Within r²SCAN, Co3SiH [I4/mcm] is found to have a volume of 8.7 Å³/atom.
GdPt2Pb [P63/mmc] was studied in GGA-PBE, where its volume equals 21.9 Å³/atom.
RbAuTe [Pmma] was studied in r2SCAN+rVV10, where its volume equals 35.4 Å³/atom. Experiment gives it a volume of 36.20 Å³/atom (diffraction).
zirconium nitride iodide (ZrNI) [Cmcm] was studied in r2SCAN+D3, where its volume equals 23.1 Å³/atom.